DFT results

tetragonal AlBP2 in P-4m2, no. 115; PET-OMAD-S (machine-learned potential); lattice thermal conductivity at 300 K, averaged over x, y and z 49.58 W/(m·K); κ_lat ⊥ c at 300 K 59.07 W/(m·K); phonon thermal conductivity along the c-axis at 300 K 30.61 W/(m·K); mean κ_lat of the monoisotopic crystal at T = 300 K 50.32 W/(m·K)
rhombohedral antimony, +2% biaxial strain in the (0001) plane; DFT (PBEsol); a 4.409 Å; cell length c 10.85 Å; theoretical density 6.644 g/cm^3; mean nearest-neighbour (NN) spacing 2.949 Å; shortest center-to-vertex distance in the Sb coordination polyhedron 2.949 Å; maximum first-shell bond length around antimony 3.316 Å [measured: unstrained Sb (R-3m): a = 4.337, c = 11.105 Å (diffraction); unstrained Sb (grey, R-3m): density 6.68 g/cm³ (293 K)]
zinc-blende cadmium telluride in F-43m, no. 216, -1.5% biaxial strain in the (110) plane, other dimensions held; DFT (PBEsol); calculated smallest direct gap 0.675 eV [measured: unstrained CdTe (F-43m): band gap 1.45 eV (bulk)]
Mo3Au in Fm-3m; EAM (force field) (remark: doubtful: the cell and its end members may not have kept one structure); mixing energy relative to Mo and Au in the Im-3m structure 215.0 meV atom⁻¹
WC-type tantalum arsenide; DFT (r2SCAN); mean atomic volume 17 Å3/atom
Mg2Si in Fm-3m; PBEsol on HSE06 bands + SOC; direction-averaged μe at 300 K 520.2 cm² V⁻¹ s⁻¹; μn (∥ stress, 300 K) 520.2 cm² V⁻¹ s⁻¹; μn (⊥ stress, avg., 300 K) 520.2 cm² V⁻¹ s⁻¹; 300 K hole mobility μp, avg. over crystal directions 156.2 cm² V⁻¹ s⁻¹; μh along the stress axis at 300 K 156.2 cm² V⁻¹ s⁻¹; average hole mobility perpendicular to the stress at 300 K 156.2 cm² V⁻¹ s⁻¹ [measured: electron mobility 406 cm²/(V s) (single crystal, 8e+16 carriers per cm³, 298 K, Hall mobility, n-type), hole mobility 70 cm²/(V s) (antifluorite, 298 K)]
hexagonal VN (vanadium nitride) in P-62m, no. 189; DFT (PBEsol); theoretical density 5.972 g/cm^3; mean nearest-neighbour (NN) spacing 1.914 Å; a 4.857 Å; cell length c 2.652 Å; average V-site bond length (first coordination sphere) 1.981 Å [measured: VN (NaCl type, Fm-3m): density 6.102 g/cm³ (X-ray density)]
hexagonal Ir3Rh in P-6m2, no. 187; DFT (PBEsol) (remark: without LO-TO splitting); maximum zone-center phonon frequency (no LO-TO splitting) 224 cm-1
3R-calcium disilicide in R-3m, no. 166; DFT (PBEsol); C13 25.51 GPa; C33 136.2 GPa; C44 46.08 GPa; Poisson's ratio (Hill) 0.205; polycrystalline longitudinal sound velocity 7.296 km s⁻¹; speed of sound (shear waves, polycrystal) 4.445 km s⁻¹
tetragonal BeHgS2 in P-4m2, no. 115; PET-MAD-S 1.6 (machine-learned potential); K0 75 GPa
MgZn2Se3 in I-4m2; PW91; calculated smallest direct gap 1.673 eV
cubic CaF2 (calcium fluoride) in Fm-3m, no. 225, -0.5% biaxial strain in the (001) plane; PET-OMat-S (machine-learned potential); mean atomic volume 14 Å3/atom [measured: unstrained CaF2 (Fm-3m): volume 13.58 Å³/atom (diffraction)]